compound & symmetry & case & theory & remark & result & experimental value \\
\hline
tetragonal Zr$_{5}$Te$_{4}$ & I4/m, no. 87 & - & DFT (LDA) & - & density of electronic states g(E) within roughly 0.2 eV on either side of the Fermi level 0.636 states/eV per atom & - \\
orthorhombic TiMo$_{5}$ & Cmmm, no. 65 & - & GAM & - & computed electronic band gap 0.0 eV & - \\
tetragonal La$_{2}$RhPdB$_{2}$N$_{2}$ & P-4m2, no. 115 & - & DFT-r2SCAN & - & density of electronic states g(E) within roughly 0.2 eV on either side of the Fermi level 0.287 states/eV per atom; isotropic shear modulus μ (Hill approximation) 72.63 GPa; aggregate Young's modulus Y (VRH) 189.7 GPa; C$_{11}$ 227.9 GPa; C$_{12}$ 121.7 GPa; C$_{13}$ 122.0 GPa & - \\
monoclinic Zn$_{4}$Pd$_{6}$SnPb & C2/m, no. 12 & - & PET-OMat-S (machine-learned potential) & - & isotropic shear modulus μ (Hill approximation) 19.80 GPa; aggregate Young's modulus Y (VRH) 56.05 GPa; Hill-averaged Poisson ratio 0.415; longitudinal wave speed c$_{L}$ in a polycrystal 3.626 km s⁻¹; transverse elastic wave velocity in the polycrystal 1.380 km s⁻¹; Debye temperature (elastic) 183.8 K & - \\
tetragonal CSe$_{2}$ & P4$_{2}$/mnm, no. 136 & at 1.5 GPa & HSE06+D3(BJ) & - & computed electronic band gap 2.4 eV & - \\
tetragonal USb$_{2}$ & P4/nmm, no. 129 & - & DFT-PBEsol & not the ground state & bulk elastic modulus 84 GPa & bulk modulus = 68.7 GPa (tetragonal anti-Cu2Sb type, 300 K, powder X-ray diffraction in diamond anvil cell) \\
tetragonal FePt$_{2}$Ga & I4/mmm, no. 139 & -1% uniaxial strain along [001] & DFT-PBEsol & - & mean atomic volume 14 Å³/atom & - \\
monoclinic CH$_{4}$N$_{2}$S & P2$_{1}$/c, no. 14 & at 8 GPa & HSE06+D3 & - & unit cell dimension b 6.329 Å; crystal density 1.775 g cm⁻³; ⟨d$_{NN}$⟩ 1.136 Å; shortest S–X distance (X in the first shell) 1.604 Å; maximum first-shell bond length around sulfur 1.604 Å; volume change -25.09 % & CH4N2S (P21/c): a = 4.237, b = 7.145, c = 13.009 Å (300 K, synchrotron X-ray powder diffraction, on the paper's own axes); CH4N2S (P21/c) at ambient pressure: density = 1305 kg/m³ (293 K) \\
cubic CrMn$_{2}$Pd & Fm-3m, no. 225 & on the lattice of CrMn2Ni & LDA (VWN) & doubtful & density of electronic states g(E) within roughly 0.2 eV on either side of the Fermi level 1.228 states/eV per atom; Fermi-surface average of v$_{F}$ 2.284 10⁵ m/s; degree of spin polarisation around E$_{F}$ -23.43 %; largest atomic spin magnetic moment 2.823 Bohr magnetons & - \\
MgCdGe & F-43m & +1.5% uniaxial strain along [111] & DFT-HSE06 & - & computed electronic band gap 0.0 eV & - \\
delafossite YCuO2 & R-3m & +3% biaxial strain in the (0001) plane & DFT-HSE06 & - & computed electronic band gap 3.9 eV & unstrained YCuO2 (phase not stated): optical gap = 3.5 eV \\
orthorhombic CaSc$_{2}$O$_{4}$ & Pnma, no. 62 & +5.4% shear strain between [100] and [010] & MN12-SX & - & computed minimum vertical band gap 5.477 eV & - \\
triclinic Ga$_{2}$TeSe$_{2}$ & P1, no. 1 & +2.4% biaxial strain in the (001) plane, other dimensions held & DFT-r2SCAN & - & harmonic mean of the directional hole effective masses 0.399 m0; energy relative to the unstrained structure 6.552 meV/atom; ⟨σ$_{∥}$⟩ (tension positive) 1.589 GPa & - \\
rhombohedral InScZnO$_{4}$ & R3m, no. 160 & +2% biaxial strain in the (0001) plane & revTPSS & doubtful & harmonic mean of the directional hole effective masses 0.726 m0 & - \\
MgZrIrRh & P-42m & - & DFT-PBEsol & - & lowest optical-branch frequency at the BZ center (negative for an imaginary mode) 94.85 cm⁻¹ & - \\
CdB2O4 & I4/m & on the lattice of MgB2O4 & r2SCAN0 & - & computed minimum vertical band gap 6.631 eV & - \\
tetragonal CuTaF$_{6}$ & P4$_{2}$/mcm, no. 132 & on the lattice of NaTaF6 & DFT-r2SCAN & - & ⟨d$_{NN}$⟩ 1.961 Å; average nearest-neighbor distance at the 4-coordinate Cu site 2.275 Å & - \\
tetragonal Mn$_{5}$Ga$_{2}$Ge & I-4m2, no. 119 & -1% biaxial strain in the (001) plane & HSE12s & not the ground state & computed electronic band gap 0.0 eV & - \\
L12 Ni$_{3}$Fe & Pm-3m, no. 221 & - & WC & - & density of electronic states g(E) within roughly 0.2 eV on either side of the Fermi level 0.756 states/eV per atom; Fermi-surface average of v$_{F}$ 2.933 10⁵ m/s; degree of spin polarisation around E$_{F}$ -58.08 %; largest atomic spin magnetic moment 2.874 Bohr magnetons & ordered moment = 2.97 μB (for Fe, neutron diffraction) \\
monoclinic C$_{10}$H$_{12}$N$_{2}$ & P2$_{1}$/c, no. 14 & - & r2SCAN+D3(BJ) & - & shortest H–X distance (X in the first shell) 1.014 Å; maximum first-shell bond length around hydrogen 1.095 Å & - \\
rhombohedral Cs$_{3}$MoO$_{3}$F$_{3}$ & R3, no. 146 & - & DFT-HSE06 & - & conduction-band effective mass 2.71 m0 & - \\
ferberite (FeWO$_{4}$) & P2/c, no. 13 & +2.25% biaxial strain in the (001) plane & SCAN & - & spectral reflectance at 589 nm 14.83 %; refractive index at a wavelength of 589 nm 2.237; extinction coefficient at 589 nm 0.166; refractive index at a wavelength of 193 nm 1.799; extinction coefficient at 193 nm 1.129 & unstrained FeWO4 (ferberite, P2/c): refractive index = 2.4 (at 671 nm) \\
SnSSe & P63mc & - & DFT-HSE06 & - & computed electronic band gap 1.4 eV & SnSSe (alloy, P-3m1): band gap = 1.59 eV (nanostructure, diffuse reflectance) \\
SrCaP4 & C2 & at 1 GPa & HSE12 & - & computed electronic band gap 0.0 eV & - \\